Calculated properties

HSE06@PBE predicts that Cd3HgTe4 (Pm) has a theoretical band gap of 1.07 eV. In the lab, Cd0.75Hg0.25Te (alloy, F-43m) shows an optical gap of 1.03 eV (film, electrodeposited, annealed at 300 C, optical absorption).

HSE06+D3(BJ)-ATM gives zinc-blende GeC (F-43m) a theoretical smallest direct gap of 4.271 eV.

WC gives B2 NiMn (Pm-3m) a magnetic moment of 2.17 μB per atom.

SevenNet-l3i5 (machine-learned potential) gives CoFe3 (Cmmm) (uniaxial [001] strain of +1.5%) a volume of 11.2 Å³ per atom.

DFT-PBE gives Ta3CrV2C6 (C2/m) (biaxially strained by +2.4% in the (100) plane) a magnetic moment of 0.14 μB per atom.

vdW-DF-C09 gives CuAu-I ordered InGaAs2 (P-4m2) (-1.5% biaxial strain in the (001) plane) a volume of 25.7 Å³ per atom.

DFT-PBEsol predicts that PbCsBr2Cl (P4/mmm) (biaxially strained by -2% in the (110) plane) has a theoretical band gap of 1.03 eV. As measured, unstrained PbCsBr2Cl (alloy, Pnma) has a band gap of 2.59 eV.

DFT-PBE predicts that MgBe3S2Te2 (R3m) has a density of 3.707 g/cm³, a mean distance to the nearest neighbour of 2.308 Å, a lattice constant a of 3.887 Å, a lattice constant c of 38.08 Å and a mean distance from the Mg site to its 4 nearest neighbours of 2.431 Å.

DFT (LDA) gives Zn5SeTe4 (C2/m) a density of states within about 0.2 eV of the Fermi level of 0.363 states/eV per atom.

rSCAN gives V2SSe2 (P-3m1) a magnetic moment of 0.80 μB per atom.

DFT-PBE gives V2TiWO8 (P2/m) (at 4 GPa) a magnetic moment of 0.28 μB per atom.

DFT-PBEsol predicts that Hf2SrBaO6 (Pmm2) (at 3 GPa) has a theoretical band gap of 3.64 eV.

DFT-PBEsol predicts that PbZrSi2O8 (Imm2) (at 5 GPa) has a lattice constant a of 6.385 Å, a lattice constant b of 6.381 Å, a lattice constant c of 6.075 Å, a density of 6.475 g/cm³, a mean distance to the nearest neighbour of 1.804 Å and a mean distance from the Zr site to its 6 nearest neighbours of 2.061 Å.

WC gives Pt6NiGe (P4/mmm) (remark: doubtful) a largest spin moment on one atom of 0.704 μB.

MACE-MPA-0 (machine-learned potential) gives Ge5C3 (P-43m) a formation energy of 0.51 eV per atom.

DFT-PBE gives NaInO2 (R-3m) (+2.4% biaxial strain in the (0001) plane) a strain normal to the (0001) plane of -1.346 %.

DFT-PBEsol gives BaB6 (Pm-3m) (biaxially strained by -1.2% in the (110) plane) a lowest optical phonon at the zone centre (negative if imaginary) of 182.9 cm⁻¹.

DFT-r2SCAN predicts that SnPb5S4Se2 (C2/m) has a theoretical smallest direct gap of 0.523 eV.

DFT-PBEsol predicts that GaIn3O6 (R3) (biaxially strained by +1.6% in the (10-10) plane) (remark: doubtful) has a hole mass (harmonic mean over directions) of 1.483 m_e.

PET-MAD-S 1.6 (machine-learned potential) gives MoHfSiN (R3m) (remark: without LO-TO splitting) a highest zone-center phonon of 527 cm⁻¹.

DFT-r2SCAN predicts that AlNiCoRu (F-43m) has a magnetic moment of 0.70 μB per atom.

PBE+D3(BJ) predicts that In2GaBi3 (C222) (-0.8% biaxial strain in the (100) plane) has a density of states within about 0.4 eV of the Fermi level of 0.365 states/eV per atom.

DFT-PBEsol gives CrLaGe3 (P63/mmc) (uniaxial [11-20] strain of -3%) a theoretical band gap of 0.00 eV. As measured, unstrained CrLaGe3 (hexagonal, P63/mmc) has a band gap of 0 eV (metallic, no gap).

HSE06@PBE gives HgZnCd4Te6 (Pm) (uniaxial [010] strain of +1.5%) a theoretical smallest direct gap of 1.085 eV.

SevenNet-0 (machine-learned potential) predicts that defect chalcopyrite Ga2CdTe4 (I-4) (under uniaxial strain of +1.5% in the [001] direction, other dimensions fixed) has an energy relative to the unstrained cell of 0.817 meV/atom and a uniaxial stress, positive in tension of 0.504 GPa.

EAM (force field) predicts that Al2CoFe (Fm-3m) has a volume of 13.2 Å³ per atom.

DFT-HSE06 predicts that HgZn5Se2Te4 (P3m1) has a theoretical smallest direct gap of 0.522 eV.

PET-OMat-S (machine-learned potential) predicts that Mo2CoNi (P4/mmm) has a lowest optical phonon at the zone centre (negative if imaginary) of 122.3 cm⁻¹.

GFN1-xTB (tight binding) gives VMo3S8 (Imm2) (uniaxial [001] strain of +0.5%) (remark: doubtful: it relaxed to a cell whose proportions differ from the given one's by over 8%) a density of states within about 0.4 eV of the Fermi level of 0.463 states/eV per atom, an energy relative to the unstrained cell of 0.172 meV/atom and a uniaxial stress, positive in tension of 0.588 GPa.

PET-OMAD-S (machine-learned potential) predicts that BiNa3Se4 (I-43m) (remark: without LO-TO splitting) has a highest zone-center phonon of 201 cm⁻¹.

MACE-MPA-0 (machine-learned potential) gives Zn2HgS3 (P3m1) a formation energy of -0.56 eV per atom.

PBEsol+D3 gives trigonal Se (P3221) (+1.6% (0001) biaxial strain, out-of-plane dimension fixed) (remark: without LO-TO splitting) a highest zone-center phonon of 199 cm⁻¹. Experimentally, unstrained Se (trigonal selenium, P3121) has a highest zone-centre phonon of 237 cm⁻¹ (single crystal, A1, Raman).